Simulation summary

PBE run on tetragonal Li₂ScInO₄ in I-4m2 finished: heat of formation = -2.3 eV atom⁻¹
MACE-MPA-0 (machine-learned potential) run on rhombohedral ordered Nb₀.₈Ta₀.₂N in R-3m finished: heat of formation = -0.9 eV atom⁻¹
LDA run on trigonal ordered Hg₀.₅Cd₀.₅Se₀.₅Te₀.₅ in P3m1 finished: heat of formation = -0.2 eV atom⁻¹
PBE run on Ge7Sn in P3m1 finished: heat of formation = 0.0 eV atom⁻¹
r2SCAN+rVV10 run on tetragonal Sr₂TiNbO₆ in I4/m (remark: doubtful: it includes the strain energy of another functional's geometry) finished: heat of formation = -3.4 eV atom⁻¹
r2SCAN+D3(BJ) run on InGaAlAs3 in P3m1 (remark: doubtful: it includes the strain energy of another functional's geometry) finished: heat of formation = -0.4 eV atom⁻¹
PBE run on hexagonal Rb₄CuBiBr₃ in P-6m2 finished: heat of formation = -1.0 eV atom⁻¹
LDA run on hexagonal PbSi₂C₃ in P6₃mc (remark: doubtful: it includes the strain energy of another functional's geometry) finished: heat of formation = 0.5 eV atom⁻¹
LDA run on Ga3AlN3Sb in Pmm2 finished: heat of formation = -0.5 eV atom⁻¹
r²SCAN run on Pb6OS5 in C2/m (remark: doubtful: it includes the strain energy of another functional's geometry) finished: heat of formation = -0.7 eV atom⁻¹
PBE run on tetragonal K₂AgFeH₆ in P4/mmm finished: heat of formation = 0.0 eV atom⁻¹
PBE run on cubic NbMo₃ in Pm-3m finished: heat of formation = 0.4 eV atom⁻¹
MACE-MPA-0 (machine-learned potential) run on hexagonal ordered CuGa₀.₅Al₀.₅O₂ in P-6m2 finished: heat of formation = -1.8 eV atom⁻¹
PBE run on rhombohedral Ba₂MgB₆O₁₂ in R-3 finished: heat of formation = -2.7 eV atom⁻¹
PBEsol run on monoclinic PtNi₃Ge₂Si₂ in Pm finished: heat of formation = -0.5 eV atom⁻¹
PBE run on TiSiC2 in P3m1 finished: heat of formation = -0.1 eV atom⁻¹
PBEsol run on hexagonal BaNbO₃ in P6₃/mmc finished: heat of formation = -2.9 eV atom⁻¹
PBE+D3 run on orthorhombic Hg₂NaAlAs₂ in Ibam finished: heat of formation = -0.2 eV atom⁻¹
LDA run on monoclinic ordered GeS₀.₂₅Se₀.₇₅ in Pm (remark: doubtful: it includes the strain energy of another functional's geometry) finished: heat of formation = -0.2 eV atom⁻¹
PET-OMat-S (machine-learned potential) run on L10 NiFe finished: heat of formation = -0.1 eV atom⁻¹
SevenNet-0 (machine-learned potential) run on hexagonal Zr₁₀Al₃As₃ in P-62m finished: heat of formation = -0.7 eV atom⁻¹
PBE run on tetragonal PbTi₂GeO₆ in P4mm (remark: doubtful: it includes the strain energy of another functional's geometry) finished: heat of formation = -2.2 eV atom⁻¹
PBE run on V₄AlC₃ MAX phase in P6₃/mmc finished: heat of formation = -0.5 eV atom⁻¹
MACE-MPA-0 (machine-learned potential) run on Cu2SnS3 in Cc finished: heat of formation = -0.3 eV atom⁻¹ [observed: formation enthalpy -264 kJ/mol (from its formation enthalpy from sulphides)]